Calculated properties

[GGA-PBEsol] Ge₃N₄ (space group I-43d): shear modulus (Hill average) = 99.95 GPa, Young's modulus (Hill average) = 254.8 GPa, elastic constant C11 = 261.1 GPa, elastic constant C12 = 151.9 GPa, elastic constant C44 = 149.8 GPa, Poisson's ratio (Hill average) = 0.275; vs experiment: Ge3N4 (Fd-3m): shear modulus = 188 GPa (laser ultrasonics)
[RPBE] TiN, (001) surface, thickness t = 8.5 Å: density of states within about 0.2 eV of the Fermi level = 0.571 states/eV per atom
[GGA-PBEsol] PdSi (space group Pmmn): lattice constant a = 3.331 Å, lattice constant b = 3.352 Å, lattice constant c = 5.003 Å, density = 7.998 g/cm³, mean distance to the nearest neighbour = 2.461 Å, shortest distance between two atoms = 2.461 Å; vs experiment: PdSi (MnP type, Pnma): density = 7.693 g/cm³ (X-ray density)
[r2SCAN meta-GGA] PbGeCSi (space group R3m): density of states within about 0.4 eV of the Fermi level = 0.077 states/eV per atom
[DFT-LDA] BaSr₃F₈ (space group Pm-3m): bulk modulus = 85 GPa
[PET-OMat-S (machine-learned potential)] Sn₃Se₂Te (space group P-3m1), neutral V_Se center, 24-atom supercell, referenced to the pure elements: formation energy = 1.95 eV
[r2SCAN meta-GGA] orthorhombic PtSi, (010) surface, thickness t = 9.0 Å: work function = 5.02 eV; vs experiment: PtSi (Pnma): work function = 5.4 eV (300 K)
[PET-OMAD-S (machine-learned potential)] Na₂Au₂PbGe (space group Cm), neutral Bᵢ center, 24-atom supercell, referenced to the pure elements: formation energy = 2.03 eV
[MACE-MPA-0 (machine-learned potential)] WCr₂P₃ (space group P-6m2): volume = 12.8 Å³/atom
[PBE+D3(BJ)] TaSnS2Se2 (space group Pm), sheet, 2 layers: work function = 5.42 eV
[GGA-PBEsol] Hf₄N₃ (space group I4/mmm), (100) surface, thickness t = 11.2 Å: density of states within about 0.2 eV of the Fermi level = 0.477 states/eV per atom
[r2SCAN meta-GGA] Ta₂NbN₃ (space group Amm2), O_N center (next to 2 Nb and 4 Ta), 1 in every 15 substituted: density of states within about 0.4 eV of the Fermi level = 0.091 states/eV per atom
[GGA-PBE] NiPt, (110) slab, thickness ≈ 8 Å, indexed as {100} in the underlying cubic cell, Sn substituted for the outermost Pt: mean distance to the nearest neighbour = 2.606 Å, height between the outermost atoms = 6.198 Å, distance from a replaced site to the nearest atom of the rest of the film = 2.661 Å
[MACE-MPA-0 (machine-learned potential)] Mn₂CoNiP₂ (space group Pmn2₁), (100) surface, thickness t = 6.8 Å: surface energy = 1.83 J/m2
[PBE+D4] InGaAs₂ (space group P3m1), neutral In_Ga center, 36-atom supercell, referenced to the pure elements (remark: doubtful: it includes the strain energy of another functional's geometry): formation energy = 0.22 eV
[GGA-PBE] Hf₂TiVO₈ (space group P2/m), neutral antisite vanadium on the Hf sublattice, 24-atom supercell: net spin moment of the cell = 3 μB, largest spin moment on one atom = 0.769 μB
[GGA-PBEsol] vacancy-ordered double perovskite Cs₂SnI₆ (remark: doubtful): shear modulus (Hill average) = 3.57 GPa, Young's modulus (Hill average) = 9.71 GPa, elastic constant C11 = 12.81 GPa, elastic constant C12 = 10.88 GPa, elastic constant C44 = 7.87 GPa, Poisson's ratio (Hill average) = 0.360
[PET-OMat-S+D3(BJ) (machine-learned potential)] In₅P₄Sb (space group R3m): lowest optical phonon at the zone centre (negative if imaginary) = 26.28 cm⁻¹
[PBEsol+D3(BJ)] Zn₅S₃SeTe (space group Imm2): mean electron effective mass = 0.12 m_e
[DFT-LDA] TaNbVN₃ (space group P3m1), S_N center (next to 3 Ta and 3 V), 1 in every 12 substituted: density of states within about 0.4 eV of the Fermi level = 0.182 states/eV per atom
[PBE0@PBE] monoclinic Ga₂S₃ (space group Cc), (010) surface, thickness t = 12.6 Å: electron affinity = 3.68 eV
[GGA-PBEsol] ScIn₂Al₃N₆ (space group P3m1), neutral Scᵢ center, 36-atom supercell: largest shift of a host atom = 0.790 Å
[GGA-PBEsol] CuGaSe2 (space group P3m1), Sn substituting for Ga, 1 in 9: substitution energy = 0.64 eV
[LDA (VWN)] WC-type NbN, Ta_Nb center, with 25% tantalum: density of states within about 0.4 eV of the Fermi level = 0.118 states/eV per atom
[PBE+D3(BJ)] TaMoS₃Se (space group P3m1), Nb_Mo center, 1 in every 4 substituted: density of states within about 0.4 eV of the Fermi level = 0.445 states/eV per atom
[r2SCAN meta-GGA] InGaScAlO₆ (space group Cm) (remark: doubtful: it includes the strain energy of another functional's geometry): formation energy = -2.78 eV/atom
[r²SCAN+rVV10] KSbP₂S₇ (space group C2), neutral V_P center, 33-atom supercell: calculated widest gap near the Fermi level = 1.145 eV, calculated gap between filled and empty levels = 0.564 eV
[r2SCAN meta-GGA] 1T-TaS₂, two-dimensional structure, 4L: density of states within about 0.2 eV of the Fermi level = 0.467 states/eV per atom
[GGA-PBE] Hf₄Al₂CN (space group P-3m1), neutral V_C center, 32-atom supercell: mean outward shift of the defect site's first shell of neighbours = 0.062 Å, largest shift of a host atom = 0.062 Å
[PBE0@PBE] hexagonal Li₃Sb, (0001) surface, thickness t = 8.3 Å: calculated smallest direct gap = 2.628 eV; vs experiment: Li3Sb (Fm-3m): smallest direct gap = 3.1 eV (film, optical)
[GGA-PBEsol] MgCdSSe (space group P3m1): static dielectric constant = 8.5
[GGA-PBE] SnGe (space group Fmmm), (100) surface, thickness t = 11.0 Å: mean distance to the nearest neighbour = 2.748 Å, distance between the film's outermost nuclei = 8.642 Å, shortest distance between two atoms = 2.596 Å